Simulation summary

LDA run on rock-salt sodium bromide (space group No. 225), under 2 GPa pressure finished: V/N = 22.9 Å3/atom; vs experiment: NaBr (Fm-3m) at ambient pressure: volume = 26.64 Å³/atom (diffraction)
PBEsol run on nickeline (NiAs) (space group P63/mmc) finished: V/N = 13.9 Å3/atom; vs experiment: volume = 14.07 Å³/atom (diffraction)